{"compound": "BaCuB2O5", "space_group": "C2", "method": "r2SCANh", "unit-cell edge length a [Å]": 6.465, "b-axis length [Å]": 9.142, "unit-cell parameter c [Å]": 4.008, "unit-cell angle β [°]": 96.12, "experiment": "a = 6.485, b = 9.165, c = 3.971 Å (on the paper's own axes)"}
{"compound": "tetragonal barium peroxide", "method": "PBE", "clamped-ion dielectric permittivity ε(∞)": 3.53}
{"compound": "xenotime thulium phosphate", "method": "revTPSS", "unit-cell edge length a [Å]": 6.840, "unit-cell parameter c [Å]": 5.957, "experiment": "a = 6.822, c = 5.98 Å (zircon, powder XRD)"}
{"compound": "tiemannite (mercury selenide)", "method": "AM05", "cell volume per atom [Å^3/atom]": 29, "experiment": "volume 28.15 Å³/atom (diffraction)"}
{"compound": "schreibersite (triiron phosphide)", "method": "revPBE+D3", "elastic stiffness coefficient c33 [GPa]": 357, "elastic stiffness coefficient c44 [GPa]": 104, "elastic stiffness coefficient c66 [GPa]": 116}
{"compound": "LaSbS2Br2", "space_group": "P21/c", "method": "revPBE", "remark": "it relaxed far from the starting structure", "E_f [eV/atom]": -1.3}
{"compound": "LaVI5O16", "space_group": "P21/c", "method": "LAK", "unit-cell edge length a [Å]": 7.628, "b-axis length [Å]": 18.270, "unit-cell parameter c [Å]": 12.753, "unit-cell angle β [°]": 124.29}
{"compound": "thallium mercury selenide Tl2Hg3Se4", "space_group": "C2/c", "system": "on the r2SCAN+rVV10 structure", "method": "PBE0", "calculated Eg^dir [eV]": 2.55, "experiment": "optical gap 1.57 eV (at an unstated temperature)"}
{"compound": "cesium indium chloride CsInCl3", "space_group": "I4/m", "method": "r2SCAN", "unit-cell edge length a [Å]": 17.076, "unit-cell parameter c [Å]": 11.094}
{"compound": "Ag2GeS3", "space_group": "Cmc21", "method": "revPBE", "cell volume per atom [Å^3/atom]": 24, "experiment": "volume 22.06 Å³/atom (diffraction)"}
{"compound": "tetragonal bismuth oxide bromide", "space_group": "P4/nmm", "method": "HSE06+D3", "cell volume per atom [Å^3/atom]": 20, "experiment": "volume 20.64 Å³/atom (diffraction)"}
{"compound": "lanthanum hafnate pyrochlore", "method": "r2SCAN", "unit-cell edge length a [Å]": 10.773, "experiment": "a = 10.78 Å (pyrochlore)"}